| compound | symmetry | case | method | remark | result | experimental value |
|---|---|---|---|---|---|---|
| K<sub>2</sub>V<sub>2</sub>H<sub>3</sub>FCl<sub>4</sub> | Fmmm, #69 | - | N12 | - | density of electronic states g(E) within roughly 0.4 eV on either side of the Fermi level 0.509 states/eV per atom; DOS spin polarization near E<sub>F</sub> 99.99 %; largest atomic spin magnetic moment 1.820 Bohr magnetons | - |
| YInGaN<sub>3</sub> | - | slab cut parallel to the (100) plane, ~11 Å thick, indexed on the ordered crystal's axes, outermost N replaced by Sb | mBEEF | - | theoretical direct gap E<sub>g</sub>,dir 0.787 eV | - |
| HfNbIn | I4mm, #107 | neutral vacancy on the In sublattice (VIn), 27-atom host supercell, chemical potentials taken from the elemental phases | DFT-HSE06 | doubtful: it includes the strain energy of another functional's geometry | ΔE<sub>f</sub> 2.2 eV | - |
| LaRhAsO | P4/nmm, #129 | (100) face, 8.2-Å-thick slab | DFT-r2SCAN | - | average nearest-neighbor distance 2.338 Å; slab thickness between the outermost nuclei 6.339 Å; shortest interatomic distance d<sub>min</sub> 2.292 Å | - |
| bixbyite indium sesquioxide | Ia-3, #206 | Hf substituting for In (HfIn) (site 1 of 2), substitution level 1/16 | DFT-PBEsol | - | theoretical max. energy gap near E<sub>F</sub> 1.143 eV; theoretical highest occupied to lowest unoccupied eigenvalue gap 0.000 eV | undoped In2O3 (Ia-3): optical gap 3.7 eV (roughly, the onset of strong absorption, above a weak onset, at an unstated temperature) |
| Rb2CaCl2I2 | I4/mmm | (100) surface, 5.3 Å film | HSEsol | - | theoretical electronic band gap 5.0 eV | - |
| ScFe<sub>2</sub>Al<sub>4</sub> | I4/mmm, #139 | neutral vacancy on the Sc sublattice (VSc), cell size N<sub>atoms</sub> = 28 | DFT-r2SCAN | - | density of electronic states g(E) within roughly 0.4 eV on either side of the Fermi level 0.494 states/eV per atom; DOS spin polarization near E<sub>F</sub> -21.49 %; total magnetic moment per cell 15.18 Bohr magnetons; largest atomic spin magnetic moment 2.269 Bohr magnetons | - |
| Rb<sub>3</sub>LiAg<sub>2</sub>Bi<sub>2</sub> | Pm, #6 | - | DFT-HSE06 | - | b lattice parameter 6.138 Å; c-axis lattice parameter 6.964 Å; ρ<sub>calc</sub> 4.973 g/cm³; average nearest-neighbor distance 3.150 Å; average distance from Bi to its 2 nearest neighbors 2.792 Å | - |
| GaAl2PSb2 | Cm | (010) surface, 8.4 Å film | DFT-HSE06 | - | average nearest-neighbor distance 2.448 Å; slab thickness between the outermost nuclei 7.010 Å; shortest interatomic distance d<sub>min</sub> 2.319 Å | - |
| Ca3Ni2Ga3 | C2/m | (010) surface, 10.2 Å film | DFT-HSE06 | doubtful | density of electronic states g(E) within roughly 0.2 eV on either side of the Fermi level 0.351 states/eV per atom | - |
| MgRh<sub>2</sub>Zn | P4/mmm, #123 | neutral Rh-on-Mg antisite (RhMg), cell size N<sub>atoms</sub> = 32 | DFT-r2SCAN | - | mean radial displacement of the defect's first coordination shell (positive outward) -0.029 Å; maximum displacement of a host atom from its unrelaxed position 0.029 Å | - |
| Ba<sub>2</sub>Sr<sub>6</sub>Ca | C2/m, #12 | (100) face, 6.2-Å-thick slab | r2SCAN+SOC | doubtful: it includes the strain energy of another functional's geometry | E<sub>surf</sub> 0.4 J m-2 | - |
| FeCoNiAl | F-43m, #216 | neutral Ni-on-Fe antisite (NiFe), cell size N<sub>atoms</sub> = 32 | DFT-HSE06 | - | density of electronic states g(E) within roughly 0.4 eV on either side of the Fermi level 0.238 states/eV per atom; DOS spin polarization near E<sub>F</sub> -12.87 %; total magnetic moment per cell 42.27 Bohr magnetons; largest atomic spin magnetic moment 3.462 Bohr magnetons | - |
| LiAs (lithium monoarsenide) | P2<sub>1</sub>/c, #14 | neutral vacancy on the As sublattice (VAs) (site 1 of 2), 32-atom cell, Li-rich growth conditions | DFT (LDA) | doubtful: it includes the strain energy of another functional's geometry | ΔE<sub>f</sub> 0.2 eV | - |
| Sc<sub>5</sub>In<sub>2</sub>Al | Fmmm, #69 | Si substituting for Al (SiAl), substitution level 1/4 | MACE-MPA-0 (machine-learned potential) | doubtful: it relaxed to a cell whose proportions differ from the given one's by over 8% | substitution energy E<sub>sub</sub> -0.2 eV | - |
| In2Ga2BAs5 | Cm | N substituting for As (site 2 of 5), 1 in 15 | DFT (LDA) | doubtful: it includes the strain energy of another functional's geometry | substitution energy E<sub>sub</sub> 0.1 eV | - |
| GaAl<sub>4</sub>N<sub>5</sub> | Immm, #71 | - | DFT-PBEsol | - | mean atomic volume 9 A^3/atom | - |
| Zr<sub>4</sub>FeGa | P4/mcc, #124 | (110) face, 4.6-Å-thick slab | HISS | - | work function Φ 3.4 eV | - |
| PtSbAs | P2<sub>1</sub>3, #198 | neutral Sb-on-As antisite (SbAs), 48-atom host supercell, chemical potentials taken from the elemental phases | PET-OMAD-S+D3(BJ) (machine-learned potential) | - | ΔE<sub>f</sub> 0.2 eV | - |
| MgZn<sub>3</sub>Se<sub>3</sub>Te | R3m, #160 | - | DFT-PBEsol | - | formation energy from the elements -0.7 eV/atom | - |
| MnP-type FeAs | Pnma | (001) surface, 11.8 Å film | HSEsol | not the ground state | theoretical electronic band gap 0.0 eV | bulk FeAs (Pnma): band gap 0 eV (metallic, no gap) |
| Ti<sub>3</sub>Ge | I4/mmm, #139 | Bi substituting for Ge (BiGe), substitution level 1/9 | SevenNet-0 (machine-learned potential) | - | substitution energy E<sub>sub</sub> 1.2 eV | - |
| La<sub>2</sub>Co<sub>4</sub>Ge<sub>3</sub>As | P4mm, #99 | - | DFT (LDA) | - | density of electronic states g(E) within roughly 0.4 eV on either side of the Fermi level 0.764 states/eV per atom; DOS spin polarization near E<sub>F</sub> 3.88 %; largest atomic spin magnetic moment 0.795 Bohr magnetons | - |
| BeZnS2 | Pmc21 | - | r2SCAN+D3(BJ) | - | theoretical electronic band gap 3.7 eV | - |